{"compound": "CrMoO5", "space_group": "P4/n", "method": "r2SCAN", "max. atomic spin moment m_s [Bohr magnetons]": 2.290}
{"compound": "MnAs2O6", "space_group": "P-31m", "system": "-2.4% uniaxial strain along [11-20], other dimensions held", "method": "PBE", "max. atomic spin moment m_s [Bohr magnetons]": 4.511, "energy relative to the unstrained structure [meV/atom]": 6.849, "tension-positive uniaxial stress [GPa]": -8.029}
{"compound": "MnS", "space_group": "I-4m2", "system": "-2% biaxial strain in the (001) plane", "experimental value": "unstrained MnS (α, Fm-3m): ordered moment = 5 μB (for Mn, low temperature, neutron diffraction)", "method": "PBEsol", "max. atomic spin moment m_s [Bohr magnetons]": 3.719, "energy relative to the unstrained structure [meV/atom]": 3.184, "average in-plane stress (tensile positive) [GPa]": -1.183}
{"compound": "monoclinic Ti2NbVO8", "space_group": "Cm, monoclinic", "system": "(001)-plane biaxial strain: +2%, cell clamped out of plane", "method": "PBEsol", "max. atomic spin moment m_s [Bohr magnetons]": 1.403, "energy relative to the unstrained structure [meV/atom]": 11.53, "average in-plane stress (tensile positive) [GPa]": 7.635}
{"compound": "monoclinic Ca2WCrO6", "space_group": "P2_1/c, monoclinic", "method": "r2SCAN", "max. atomic spin moment m_s [Bohr magnetons]": 3.020}
{"compound": "tetragonal PbMnF4", "space_group": "I4_1/a, tetragonal", "method": "PBE+U", "max. atomic spin moment m_s [Bohr magnetons]": 4.670}
{"compound": "trigonal HfMo2ReS8", "space_group": "P3m1, trigonal", "method": "PBE", "remark": "doubtful: the smearing may have much effect on the result", "max. atomic spin moment m_s [Bohr magnetons]": 0.002}
{"compound": "Mn2O3", "space_group": "Ia-3", "experimental value": "Mn2O3 (Pbca): ordered moment = 3.5 μB (for Mn, 2 K, neutron powder diffraction)", "method": "PBEsol", "max. atomic spin moment m_s [Bohr magnetons]": 3.277}
{"compound": "monoclinic LiFeS2O8", "space_group": "C2/m, monoclinic", "experimental value": "LiFeS2O8 (P21/c): ordered moment = 4.33 μB (for Fe, 1.85 K, neutron powder diffraction)", "method": "PBEsol", "max. atomic spin moment m_s [Bohr magnetons]": 3.792}
{"compound": "monoclinic Ni3Nb2O8", "space_group": "C2/c, monoclinic", "method": "r2SCAN", "max. atomic spin moment m_s [Bohr magnetons]": 1.670}
{"compound": "VO2", "space_group": "Imma", "method": "PBEsol", "max. atomic spin moment m_s [Bohr magnetons]": 0.745}
{"compound": "orthorhombic Bi2TiFeO6", "space_group": "Amm2, orthorhombic", "method": "WC", "max. atomic spin moment m_s [Bohr magnetons]": 3.386}